Compound; Space group; Case; Functional; Remark; Result; experiment
ScCo2Pb; Fm-3m; -; SevenNet-l3i5 (machine-learned potential); -; frequency of the lowest Γ-point optical mode (negative values denote imaginary frequencies) 97.50 cm-1; -
ScZr2Al; P4/mmm; -; SevenNet-l3i5 (machine-learned potential); -; ΔH_f -0.3 eV/atom; -
BaPdZn2; R-3m; -; DFT-r2SCAN; without LO-TO splitting; highest optical phonon frequency at Γ 178 cm-1; -
Na2InBiCl6; R3; -; DFT-r2SCAN; doubtful; electron band mass 1.82 m_e; -
Tl2ZrCl4IBr; Cm; -; DFT-PBEsol; -; bulk modulus K 12 GPa; -
CdHg2ZnS4; Cm; [100] axis strained uniaxially by -0.5%; PET-OMat-S (machine-learned potential); -; "E_strained − E_unstrained 0.138 meV/atom; axial stress under uniaxial loading (tensile positive) -0.356 GPa"; -
Ti2Pt2GeSi; R3m; -; DFT-r2SCAN; -; ΔH_f -1.0 eV/atom; -
AuAsO2; P21/m; (001) biaxial strain, ε = -1.6%; DFT-PBEsol; -; "E_strained − E_unstrained 1.570 meV/atom; average in-plane normal stress (+ tensile, − compressive) -1.128 GPa"; -
Ti3Zn2Ga; P4/mmm; (001) biaxial strain, ε = -0.75%; HISS; -; calculated band gap 0.0 eV; -
Ta2CrTiMn2; C2/m; -; DFT-PBEsol; -; "polycrystalline longitudinal sound velocity 5.383 km/s; polycrystalline shear wave velocity 2.622 km/s; θ_D from the mean sound velocity 365.8 K"; -
VAlO2; R-3m; -; DFT-r2SCAN; -; "⟨d_NN⟩ 1.934 angstrom; average nearest-neighbor distance at the 2-coordinate Al site 1.915 angstrom"; -
Ge2SSe; R-3m; -; DFT-PBEsol; -; frequency of the lowest Γ-point optical mode (negative values denote imaginary frequencies) -84.34 cm-1; -
Lu2Si2O7; C2/m; +1.5% biaxial strain in the (100) plane; mTASK; -; calculated band gap 8.0 eV; unstrained Lu2Si2O7 (C2/m): optical gap = 7.15 eV (10 K, exciton peak in synchrotron VUV luminescence excitation)
kesterite-type Cu2ZnGeTe4; -; (110) biaxial strain, ε = -0.5%; DFT-PBEsol; -; "E_strained − E_unstrained 0.420 meV/atom; average in-plane normal stress (+ tensile, − compressive) -0.517 GPa"; -
GaAlN2; P4/mmm; at 3 GPa; DFT-PBEsol; -; cell volume per atom 9 Å^3/atom; -
Ga3N2As; P3m1; (10-10) biaxial strain, ε = -2%; DFT-HSE06; -; calculated band gap 0.0 eV; -